Task: estimate the HSE result for SrO$_{2}$ (strontium dioxide) (space group Immm, #71) (uniaxial strain ∥ [100]: +2%).
Answer: longest distance from O to its first shell of neighbours 1.483 Å and mean transverse strain -0.708 %

Task: estimate the LDA result for calcium titanium nitride (CaTiN$_{2}$) (space group I$\bar{4}$2d, #122).
Answer: calculated smallest direct gap 2.597 eV

Task: estimate the OFR2 result for Zr$_{8}$LiPdAg$_{2}$ intermetallic (space group I4/mmm, #139) (sheared by +4.5% between the [100] and [001] axes).
Answer: density of states within about 0.4 eV of the Fermi level 0.749 states/eV per atom

Q: What does GGA-PBEsol give for Sc$_{2}$SiTe (space group R3m, #160)?
A: The elastic Debye temperature is 320.8 K.

Task: estimate the HSE result for ordered W$_{0.2}$Mo$_{0.8}$ (space group R$\bar{3}$m, #166).
Answer: lowest optical phonon at the zone centre (negative if imaginary) 184.8 cm⁻¹

Q: What does HSE give for TaIrCoAl intermetallic (space group R3m, #160) (-3% biaxial strain parallel to (110))?
A: The magnetic moment is 0.00 μB per atom.

Q: What does HSE give for TiSi2C3 (space group P3m1)?
A: The calculated smallest direct gap is 2.058 eV.

Q: What does PET-OMAD-S (machine-learned potential) give for Hf5Ga2C3 (space group R-3m)?
A: The volume is 15.2 Å³ per atom.

Task: estimate the GGA-PBEsol result for Mg$_{2}$CdZnSe$_{2}$S$_{2}$ (space group Cm, #8).
Answer: volume 23.9 Å³ per atom

Q: What does GW (G0W0 from PBEsol) give for cadmium zinc selenide (CdZn$_{5}$Se$_{6}$) (space group P$\bar{4}$m2, #115)?
A: The calculated band gap is 1.96 eV.
When CdZn5Se6 (alloy, F-43m) is measured, the band gap is 2.43 eV (295 K, free-exciton photoluminescence).

Q: What does r²SCAN+SOC give for VZn$_{2}$Al intermetallic (space group C2/m, #12)?
A: The density of states within about 0.4 eV of the Fermi level is 0.336 states/eV per atom.

Task: estimate the GGA-PBEsol result for In$_{6}$P$_{3}$As$_{2}$Sb (space group P3m1, #156).
Answer: elastic constant C44 21.80 GPa, Poisson's ratio (Hill average) 0.303, Vickers hardness (empirical estimate) 3.908 GPa, longitudinal speed of sound in a polycrystal 4.177 km/s, transverse speed of sound in a polycrystal 2.220 km/s and elastic Debye temperature 243.9 K

Task: estimate the M05 result for cesium lanthanum telluride (CsLaTe$_{2}$) (space group R3m, #160).
Answer: calculated band gap 3.29 eV

Q: What does GGA-PBEsol give for TiVGe2Si2 (space group F222)?
A: The formation energy is -0.48 eV per atom.

Task: estimate the optB88-vdW result for In$_{2}$AlGaB$_{2}$N$_{6}$ (space group P1, #1).
Answer: calculated smallest direct gap 1.956 eV

Task: estimate the GGA-PBEsol result for Ca$_{6}$SnSe$_{2}$S$_{6}$ (space group Fm$\bar{3}$m, #225).
Answer: formation energy -1.79 eV per atom

Q: What does HSE give for Sc2GaSi2 (space group P4/mbm)?
A: The volume is 17.3 Å³ per atom.

Q: What does GGA-PBEsol give for B20 RuGe (space group P2$_{1}$3, #198) (uniaxial strain ∥ [001]: -3%)?
A: The volume is 14.0 Å³ per atom.

Q: What does LDA give for InAl$_{4}$P$_{3}$As$_{2}$ (space group I$\bar{4}$m2, #119)?
A: The formation energy is -0.47 eV per atom.

Task: estimate the rSCAN result for CaAgGa2Si (space group Imm2).
Answer: density of states within about 0.2 eV of the Fermi level 0.201 states/eV per atom

Q: What does TASK give for Mg$_{4}$SeO$_{3}$ (space group Pm$\bar{3}$m, #221)?
A: The hole mass (harmonic mean over directions) is 0.762 m_e.

Task: estimate the LDA result for cinnabar (mercury(II) sulfide) (+0.8% biaxial strain parallel to (11$\bar{2}$0)).
Answer: volume 22.2 Å³ per atom
In the lab, unstrained HgS (P3221) shows a volume of 23.55 Å³/atom (diffraction).

Q: What does SCAN give for TiAg$_{2}$In intermetallic (space group Fm$\bar{3}$m, #225)?
A: The volume is 17.7 Å³ per atom.

Q: What does GGA-PBEsol give for MoPt2-type VPt$_{2}$ (+2% biaxial strain parallel to (001)) (remark: without LO-TO splitting)?
A: The highest zone-center phonon is 207 cm⁻¹.